| formula | symmetry | system | observed | functional | remark | result |
|---|---|---|---|---|---|---|
| ZrTiVN$_{3}$ | P3m1 | uniaxial strain ∥ [1-100]: -0.8% | - | r2SCAN meta-GGA | - | electronic density of states near the Fermi level (within about 0.2 eV) 0.494 states/eV per atom; energy relative to the unstrained structure 0.800 meV atom⁻¹; σ (uniaxial, tension positive) -3.073 GPa |
| Ba$_{3}$MnRhO$_{6}$ | C2/c | - | - | PBE+U | - | maximum local spin moment 3.980 μB |
| silver hydrogen fluoride | R-3m | - | - | DFT (PBE) | - | G$_{H}$ 4.98 GPa; polycrystalline Young's modulus (Hill) 14.29 GPa; elastic stiffness coefficient c$_{11}$ 41.21 GPa; elastic stiffness coefficient c$_{12}$ 30.74 GPa; elastic stiffness coefficient c$_{13}$ 34.63 GPa |
| RuNi | P4/nmm | - | - | DFT (PBEsol) | doubtful: it includes the strain energy of another functional's geometry | formation energy from the elements 0.13 eV per atom |
| 3C-germanium carbide | - | under biaxial strain of -2% in the (001) plane | - | MACE-MPA-0 (machine-learned potential) | - | energy relative to the unstrained structure 9.147 meV atom⁻¹; ⟨σ$_{∥}$⟩ (tension positive) -6.018 GPa |
| dimolybdenum nitride | I4$_{1}$/amd | under biaxial strain of +1.2% in the (001) plane | - | DFT (PBEsol) | - | electronic density of states near the Fermi level (within about 0.2 eV) 0.679 states/eV per atom; energy relative to the unstrained structure 5.585 meV atom⁻¹; ⟨σ$_{∥}$⟩ (tension positive) 6.208 GPa |
| ordered Hf$_{1.5}$Ti$_{1.5}$N$_{2}$ | R32 | under an applied pressure of 4 GPa | - | DFT (PBEsol) | - | electronic density of states near the Fermi level (within about 0.2 eV) 0.398 states/eV per atom |
| kesterite-type copper zinc tin selenide | - | uniaxial strain ∥ [001]: -2.25% | unstrained Cu2ZnSnSe4 (I-42m): volume 22.93 Å³/atom (diffraction) | DFT (PBE) | - | V/N 23.8 Å³ per atom |